Simulation summary

formula; space group; system; theory; volume [Å³/atom]; experiment
BeGaSiP3; P222; -; r2SCAN+rVV10; 17.7; -
tetragonal spinel V2CoO4; -; -; r2SCAN+U; 10.7; -
monoclinic RuCuO5; P2_1/c; -; r2SCAN+rVV10; 10.2; -
monoclinic Nb2RuO7; C2/m; -; r2SCAN+rVV10; 13.3; -
orthorhombic CuYBaO3; Cmce; -; r2SCAN+rVV10; 16.5; -
tetragonal RuNb3; P4/mmm; -; r²SCAN; 16.7; -
Li5AsO; C2/c; -; r2SCAN+rVV10; 12.3; -
orthorhombic CuPtHf; Pnma; -; r²SCAN; 16.1; -
tetragonal AgBI4; I-4; -; r2SCANh; 37.3; -
PrZn3MnN4; C2/m; -; r²SCAN; 12.6; -
orthorhombic Zn2NiSr3Sb4; Pma2; -; r²SCAN; 27.3; -
cubic Ga5SrSb3; P-43m; -; r2SCAN+rVV10; 28.4; -
CuCoInO4; Imma; -; r2SCAN+U; 10.9; -
hexagonal Sn2Ga2O3; P6_3/mmc; -; r2SCAN+rVV10; 15.7; -
monoclinic ZrErSbO5; P2_1/c; -; r²SCAN; 13.8; -
tetragonal PtMn2; P4/mmm; -; r²SCAN; 14.7; -
hexagonal Be4AlHC2O; P6_3mc; -; r²SCAN; 8.9; -
rhombohedral Rh2SbTe6; R-3; non-spin-polarized; r2SCAN+rVV10; 26.2; -
orthorhombic beryllium silicon nitride; Pna2_1; -; HSE; 8.3; volume = 8.36 Å³/atom (diffraction)
orthorhombic tetrachlorosilane; Pbcn; -; r²SCAN; 31.0; -
tetragonal MoHf2MnN2; P4mm; -; r²SCAN; 12.6; -
BaCoGaN2; I4/mmm; -; r²SCAN; 17.3; -
Ca2SnN2; Cmce; -; r²SCAN; 17.1; -
trigonal Sb2Se2S; P-3m1; -; r2SCAN+rVV10; 26.6; -
trigonal Sb3Te7; P-3m1; -; r2SCAN+rVV10; 32.8; -
monoclinic SnZrHfO6; P2_1/c; -; r2SCAN+rVV10; 11.7; -
orthorhombic RuZr2O6; Pca2_1; -; r²SCAN; 11.2; -
triclinic Os5Mo2Th3; P-1; -; r²SCAN; 19.1; -
trigonal ScCa2AsS2; P3m1; -; r2SCAN+rVV10; 21.9; -
orthorhombic Hf2PdO6; Pnma; -; HSE; 11.1; -
hexagonal Sc2Ag3LaO6; P6_3/mcm; -; r²SCAN; 15.5; -
tetragonal WGe; P4/nmm; -; r²SCAN; 15.2; -